{"compound": "CdLuAsS", "space_group": "No. 160", "method": "mBJ", "hole mass (harmonic mean over directions) [m_e]": 1.477}
{"compound": "Sn6PbSi3 (tin lead silicide)", "space_group": "No. 160", "method": "OFR2", "calculated band gap [eV]": 0.0}
{"compound": "Na2BaS2 (sodium barium sulfide)", "space_group": "No. 139", "method": "PBEsol", "remark": "without LO-TO splitting", "highest zone-center phonon [cm-1]": 256}
{"compound": "CaSnF6", "space_group": "P312", "system": "at 8 GPa", "method": "GW (G0W0@PBE)", "calculated band gap [eV]": 9.7}
{"compound": "thortveitite-type scandium digermanate", "method": "evGW0@PBEsol", "calculated band gap [eV]": 6.9}
{"compound": "MgCdHgZnSe4", "space_group": "No. 6", "method": "HSE06", "volume [Å³/atom]": 27}
{"compound": "MnCo2Zn4 intermetallic", "space_group": "No. 166", "method": "HSE06", "calculated band gap [eV]": 0.0}
{"compound": "BaCa2S3 (barium calcium sulfide)", "space_group": "No. 71", "method": "PBEsol", "hole mass (harmonic mean over directions) [m_e]": 0.507, "shear modulus (Hill average) [GPa]": 32.60, "Young's modulus (Hill average) [GPa]": 81.52, "Poisson's ratio (Hill average)": 0.250, "longitudinal speed of sound in a polycrystal [km/s]": 5.373}
{"compound": "Ca2SnSe2S", "space_group": "Imm2", "system": "+0.75% biaxial strain in the (001) plane", "method": "rSCAN", "calculated smallest direct gap [eV]": 1.583}
{"compound": "RbScHgBr6 (rubidium scandium mercury bromide)", "space_group": "No. 149", "method": "TM", "calculated band gap [eV]": 2.3}
{"compound": "Cs2TeO4", "space_group": "I4/mmm", "method": "mBEEF", "formation energy [eV/atom]": -1.5}
{"compound": "rock-salt chromium(III) nitride", "space_group": "No. 225", "method": "r2SCAN", "lattice constant a [Å]": 4.184, "density [g/cm³]": 5.986, "mean distance to the nearest neighbour [Å]": 2.092, "mean distance from Cr to its 6 nearest neighbours [Å]": 2.092, "experiment": "a = 4.15 Å (B1-NaCl, bulk), density = 6.1 g/cm³ (NaCl type, X-ray density, X-ray powder diffraction)"}
{"compound": "NO2 (nitrogen(IV) oxide)", "space_group": "No. 2", "system": "under 8 GPa pressure", "method": "optPBE-vdW", "remark": "without LO-TO splitting", "highest zone-center phonon [cm-1]": 1748, "experiment": "NO2 (Im-3) at ambient pressure: highest zone-centre phonon = 1724 cm⁻¹ (Raman)"}
{"compound": "TiNiSi2 (titanium nickel silicide)", "space_group": "No. 31", "method": "PBEsol", "electron-phonon coupling constant λ": 0.259, "electrons' mean free path at 300 K [nm]": 6.114}
{"compound": "VMoSi2 (vanadium molybdenum silicide)", "space_group": "No. 25", "method": "HSE06", "remark": "doubtful: it includes the strain energy of another functional's geometry", "formation energy [eV/atom]": -0.3}
{"compound": "VSnTaS6 (vanadium tin tantalum sulfide)", "space_group": "No. 156", "method": "rVV10", "volume [Å³/atom]": 21}
{"compound": "Y4In2O9 (yttrium indium oxide)", "space_group": "No. 8", "method": "LDA", "remark": "doubtful", "hole mass (harmonic mean over directions) [m_e]": 2.148}
{"compound": "TiMo2Pt intermetallic", "space_group": "No. 216", "method": "MACE-MPA-0 (machine-learned potential)", "shear modulus (Hill average) [GPa]": 37.15, "Young's modulus (Hill average) [GPa]": 105.8, "elastic constant C11 [GPa]": 259.5, "elastic constant C12 [GPa]": 221.0, "elastic constant C44 [GPa]": 57.55, "Poisson's ratio (Hill average)": 0.425}
{"compound": "RbK2TlBr4 (rubidium potassium thallium bromide)", "space_group": "No. 10", "system": "+3.6% (001) biaxial strain", "method": "r2SCAN", "energy relative to the unstrained cell [meV/atom]": 5.290, "mean in-plane stress, positive in tension [GPa]": 0.607}
{"compound": "Sc2Se2Te", "space_group": "Immm", "method": "vdW-DF3-opt2", "formation energy [eV/atom]": -1.6}
{"compound": "Co3CuAl2 intermetallic", "space_group": "No. 99", "system": "-1.5% (001) biaxial strain", "method": "PBEsol+SOC", "density of states within about 0.2 eV of the Fermi level [states/eV per atom]": 0.725, "largest spin moment on one atom [μB]": 1.328, "largest orbital moment on one atom, in size [μB]": 0.048}
{"compound": "YCuOTe", "space_group": "No. 129", "system": "lattice fixed to that of LaCuOTe", "method": "WC", "calculated smallest direct gap [eV]": 1.075}
{"compound": "Mg3ZnO4 (magnesium zinc oxide)", "space_group": "No. 65", "system": "+2% (001) biaxial strain", "method": "r2SCAN", "energy relative to the unstrained cell [meV/atom]": 8.480, "mean in-plane stress, positive in tension [GPa]": 7.287}
{"compound": "YCo2P2 (yttrium cobalt phosphide)", "space_group": "No. 139", "method": "HSE06", "formation energy [eV/atom]": -1.0}
{"compound": "BaSi6N8O", "space_group": "No. 44", "system": "under 6 GPa pressure", "method": "r2SCAN", "lowest optical phonon at the zone centre (negative if imaginary) [cm⁻¹]": 79.25, "mean electronic relative permittivity": 3.973, "long-wavelength refractive index (mean over directions)": 1.993}
{"compound": "wurtzite MgSe", "space_group": "P63mc", "system": "+1% biaxial strain in the (0001) plane", "method": "r2SCAN+D3(BJ)-ATM", "volume [Å³/atom]": 26}
{"compound": "SrCuPF", "space_group": "No. 129", "method": "PET-MAD-S 1.6 (machine-learned potential)", "elastic constant C44 [GPa]": 41.08, "Poisson's ratio (Hill average)": 0.304, "longitudinal speed of sound in a polycrystal [km/s]": 4.958, "transverse speed of sound in a polycrystal [km/s]": 2.633, "elastic Debye temperature [K]": 339.7}
{"compound": "Pd3MgCu2 intermetallic", "space_group": "No. 164", "method": "EAM (force field)", "remark": "doubtful: it relaxed to a cell whose proportions differ from the given one's by over 8%; without LO-TO splitting", "highest zone-center phonon [cm-1]": 255}
{"compound": "In3AsS3", "space_group": "No. 8", "method": "r2SCAN", "lattice constant a [Å]": 13.77, "lattice constant b [Å]": 4.081, "lattice constant c [Å]": 7.133, "density [g/cm³]": 4.348, "mean distance to the nearest neighbour [Å]": 2.475, "β of the conventional cell [°]": 100.7}
{"compound": "CaPb4S5", "space_group": "I4/m", "method": "PBEsol", "formation energy [eV/atom]": -0.9}
{"compound": "ZnAl6SiN8", "space_group": "No. 111", "method": "r2SCAN", "calculated band gap [eV]": 3.1}
{"compound": "CsAgS (cesium silver sulfide)", "space_group": "No. 187", "method": "MACE-MPA-0 (machine-learned potential)", "lowest optical phonon at the zone centre (negative if imaginary) [cm⁻¹]": 54.35}